Computed values

Q: What does GFN1-xTB (tight binding) give for Mo4SSe7 (Pm) (-2% uniaxial strain along [100]) (remark: doubtful: it relaxed to a cell whose proportions differ from the given one's by over 8%)?
A: The hole effective mass (harmonic mean over directions) is 1.278 m0, the strain energy is 3.138 meV per atom and the tension-positive uniaxial stress is -2.568 GPa.

Q: What does HSE06@PBE give for rhombohedral ZrAl2MgO6 (R32) (at 4.5 GPa)?
A: The computed band-gap energy is 5.67 eV.

Task: estimate the GGA-PBEsol result for SnSi7 (Pm) (+1% biaxial strain in the (001) plane).
Answer: strain energy 2.162 meV per atom and mean in-plane stress σ_∥ (positive = tensile) 1.716 GPa

Q: What does LAK give for Cd2TiSnO6 (R3) (+2% biaxial strain in the (0001) plane, other dimensions held) (remark: doubtful)?
A: The hole effective mass (harmonic mean over directions) is 1.583 m0.

Q: What does r²SCAN give for ZrMoPI (Pmm2)?
A: The DOS within ~0.2 eV of E_F is 0.484 states/eV per atom and the average Fermi velocity is 3.241 10⁵ m/s.

Task: estimate the MACE-MPA-0 (machine-learned potential) result for Sr2HfSiO6 (Fm-3m).
Answer: V/N 11.8 Å^3/atom

Q: What does r2SCAN+rVV10 give for trigonal ordered PtS0.75Se1.25 (P3m1)?
A: The DOS within ~0.4 eV of E_F is 0.171 states/eV per atom.

Q: What does GGA-PBE give for a two-dimensional structure of Sn3Se4S2?
A: The E_vac − E_CBM is 5.12 eV.

Task: estimate the PW91 result for trigonal ordered CdSe0.25Te0.75 (P3m1).
Answer: hole effective mass (harmonic mean over directions) 0.135 m0

Q: What does MACE-MPA-0 (machine-learned potential) give for tetragonal Co8Nb3Ti (P-4m2)?
A: The V/N is 12.7 Å^3/atom.

Q: What does vdW-DF-cx give for tetragonal IrLaGe (I41md) (keeping the LaAlGe lattice)?
A: The DOS within ~0.2 eV of E_F is 0.678 states/eV per atom.

Q: What does PET-MAD-S 1.6 (machine-learned potential) give for tetragonal ZrSiS (P4/nmm) (under uniaxial strain of +0.8% in the [100] direction)?
A: The V/N is 17.1 Å^3/atom.
Measurements on unstrained ZrSiS (P4/nmm) find a volume of 16.95 Å³/atom (diffraction).

Q: What does r²SCAN give for hexagonal LaCa7 (P-6m2) (ε_biax = -1% in the (0001) plane)?
A: The DOS within ~0.2 eV of E_F is 1.415 states/eV per atom, the strain energy is 1.424 meV per atom and the mean in-plane stress σ_∥ (positive = tensile) is -0.481 GPa.

Q: What does rVV10 give for tetragonal SnSrBr4 (P4/nmm) (at 3 GPa)?
A: The V/N is 28.6 Å^3/atom.

Q: What does optB88-vdW give for monoclinic MoW3Se2Te6 (Pm) (ε_biax = -0.5% in the (001) plane)?
A: The computed band-gap energy is 0.00 eV.

Task: estimate the optB88-vdW result for hexagonal VTaC2 (P63mc) (at 5 GPa).
Answer: DOS within ~0.2 eV of E_F 0.621 states/eV per atom